First-principles data

At the vdW-DF-cx level, theta-tantalum(III) nitride in No. 187 shows an atomic volume of 11 Å^3/atom. Experimentally, it has a volume of 10.78 Å³/atom (diffraction).
According to r2SCAN+D3(BJ)+SOC, ScB<sub>5</sub>P<sub>6</sub> in No. 38 (on the lattice of AlB5P6) has an electronic density of states near the Fermi level (within about 0.4 eV) of 0.139 states/eV per atom.
According to PET-OMat-S (machine-learned potential), Hf<sub>3</sub>Si<sub>3</sub>N<sub>8</sub> in No. 6 has an atomic volume of 13 Å^3/atom.
According to r2SCAN+D3(BJ), ordered HgCl<sub>0.5</sub>I<sub>0.5</sub> in No. 107 (+2% uniaxial strain along [110]) has an a-axis lattice constant of 4.802 angstrom, a unit-cell parameter c of 11.30 angstrom, a calculated density of 7.184 g/cm^3, a mean nearest-neighbour (NN) spacing of 2.562 angstrom, a minimum distance from I to its nearest neighbors of 2.719 angstrom and a longest I bond length in the first coordination shell of 2.719 angstrom.
At the SevenNet-0 (machine-learned potential) level, platinum monogermanide in No. 194 shows an atomic volume of 18 Å^3/atom. In the lab, PtGe (Pnma) shows a volume of 16.08 Å³/atom (diffraction).
At the HSE06@PBE level, yttrium monoaluminate in No. 155 (-2% biaxial strain in the (0001) plane) shows a computed bandgap energy of 6.4 eV.
According to DFT (LDA), MgPb in No. 123 (+3.6% biaxial strain in the (001) plane) (remark: doubtful; without LO-TO splitting) has a maximum zone-center phonon frequency (no LO-TO splitting) of 168 1/cm.
At the DFT (r2SCAN) level, NbMo in Cmm2 (-1% biaxial strain in the (001) plane) shows a longest Mo bond length in the first coordination shell of 3.223 angstrom and a perpendicular strain ε<sub>⊥</sub> along the (001) normal of 1.078 %.
At the DFT (PBE) level, ordered Hf<sub>0.75</sub>Zr<sub>0.25</sub>O<sub>2</sub> in No. 1 shows an electron effective mass m* of 1.41 m_0.
According to DFT (PBE), SnC<sub>7</sub> in No. 146 has a computed E<sub>g</sub>^dir of 1.027 eV.
At the DFT (PBEsol) level, HfTiN in Pmn21 shows an electronic density of states near the Fermi level (within about 0.2 eV) of 0.459 states/eV per atom.
According to DFT (LDA), HfWB<sub>2</sub> in No. 38 has a calculated density of 14.46 g/cm^3, a mean nearest-neighbour (NN) spacing of 2.103 angstrom, an a-axis lattice constant of 3.126 angstrom, a b-axis lattice constant of 3.235 angstrom, a unit-cell parameter c of 8.724 angstrom and an average Hf-site bond length (7 nearest neighbors) of 2.436 angstrom.
According to DFT (PBE), CdSc<sub>2</sub>S<sub>4</sub> in No. 40 has an electron effective mass m* of 1.21 m_0.
At the PBE+D3(BJ) level, 1T-platinum(IV) selenide (-0.75% biaxial strain in the (0001) plane) shows an atomic volume of 20 Å^3/atom. Experiment gives unstrained PtSe2 (P-3m1) a volume of 20.18 Å³/atom (diffraction).
At the SevenNet-0 (machine-learned potential) level, Mg2AsO5 in Pnnm (-2% uniaxial strain along [010]) shows an atomic volume of 14 Å^3/atom.
According to DFT (PBEsol), ZrNbO<sub>4</sub> in No. 4 has a heat of formation of -3.0 eV per atom.